tetragonal Cd₄AsSe₂I in I4̄2m, No. 121 was studied in DFT-r2SCAN, where its mean electron mass equals 0.09 electron masses.
Within DFT-PBEsol, a (001)-oriented slab of Ba₄PtP (roughly 10 angstroms thick, using the ordered phase's crystallographic axes, outermost platinum atoms replaced by gold) is found to have a density of states within about 0.2 eV of the Fermi level of 1.055 states/eV per atom.
hexagonal yttrium disilicide(101̄1) surface (film 13.1 angstroms in thickness) was studied in HISS, where its theoretical band gap equals 0.0 eV. As measured, bulk YSi2 (phase not stated) has a band gap of 0 eV (metallic, no gap).
Within DFT-r2SCAN, a neutral cobalt monovacancy in tetragonal ScCo₂In in P4/mmm, No. 123 (simulation box of 32 atoms) is found to have a density of states within about 0.4 eV of the Fermi level of 0.516 states/eV per atom.
Within DFT-PBEsol, a (100)-oriented slab of ZrRh₂ (approx. thickness 11 Å, Pt instead of the outermost Rh) is found to have a density of states within about 0.2 eV of the Fermi level of 0.804 states/eV per atom.
orthorhombic Y₂Au in Pnma, No. 62 was studied in DFT-PBEsol, where its volume equals 25 Å³ per atom. Experiment gives it a volume of 26.05 Å³/atom (293 K, diffraction).
Within DFT-PBEsol, molybdenum on the vanadium site in tetragonal Cu₃VS₄ in I4̄2m, No. 121 (1 of 4 replaced) (remark: doubtful: the moment doesn't fit the electron count, so bands are partly filled on this k-mesh) is found to have a net spin moment of the cell of 0.703 μB and a largest spin moment on one atom of 0.219 μB.
Tin on the germanium site (next to 2 Ge and 2 Si) in tetragonal ordered Si₀.₅Ge₀.₅ in P4̄m2, No. 115 (1 of 32 replaced) was studied in DFT (LDA) (remark: doubtful: it includes the strain energy of another functional's geometry), where its substitution energy equals 0.4 eV.
monoclinic WSi₃C₄ in Cm, No. 8 was studied in PET-OMAD-S (machine-learned potential) (remark: without LO-TO splitting), where its top optical phonon equals 790 cm⁻¹.
As substituting for P (site 4 of 4) in RuSi4P4 in P1 (1 in 24) was studied in PBEsol+DMFT, where its largest lasting moment of a d shell in the paramagnet equals 0.059 μB and its largest instantaneous moment of a d shell equals 1.351 μB.
tetragonal V₂Co₂Zn(100) surface in P4/mbm, No. 127 (film 10.1 angstroms in thickness) was studied in DFT (LDA), where its work function equals 3.9 eV.
Within PBEsol+DMFT, the (110) surface of Fe2PtAu in P4/mmm (7.6 Å film) is found to have a largest lasting moment of a d shell in the paramagnet of 2.858 μB and a largest instantaneous moment of a d shell of 2.970 μB.